| Crystal | Symmetry | System | Functional | Volume [Å³/atom] | observed |
|---|---|---|---|---|---|
| SrAl | Cmcm | - | PET-MAD-S 1.6 (machine-learned potential) | 33 | - |
| Bi2SSn2Te4 | Cm, monoclinic | - | GGA-PBEsol | 32 | - |
| CSi | P42/mnm, tetragonal | uniaxial strain ∥ [100]: -2% | GGA-PBEsol | 11 | unstrained CSi (R3m): volume = 10.35 Å³/atom (diffraction) |
| As2Ga4InP3 | R3m, rhombohedral | - | HSE06 | 22 | - |
| PbS4SnZn2 | P2/m, monoclinic | - | r²SCAN | 21 | - |
| CdEr3N | Pm-3m, cubic | - | r²SCAN | 22 | - |
| Cu2Y3 | Cmmm, orthorhombic | - | PET-OMAD-S (machine-learned potential) | 23 | - |
| AsB4P2Sb | Amm2, orthorhombic | under 7.5 GPa | AM05 | 13 | - |
| CaCl4Cu2 | P-42m, tetragonal | - | PET-OMAD-S (machine-learned potential) | 24 | - |
| Au2GeHgTe4 | I-42m, tetragonal | - | SevenNet-0 (machine-learned potential) | 33 | - |
| stannite Cu2GeS4Zn | - | - | HSE06 | 19 | - |
| CNbTi | R3m, rhombohedral | - | GGA-PBEsol | 13 | - |
| In4NP3 | Pmm2 | - | HSE03+SOC | 23 | - |
| AlGa2NP2 | I-4m2, tetragonal | uniaxial strain ∥ [001]: -3% | GGA-PBEsol | 17 | - |
| HfO8Sr6 | Fm-3m, cubic | - | GGA-PBEsol | 17 | - |
| Co2P2O7 | C2/m | - | optB88-vdW+U | 11 | volume = 11.36 Å³/atom (298 K, diffraction) |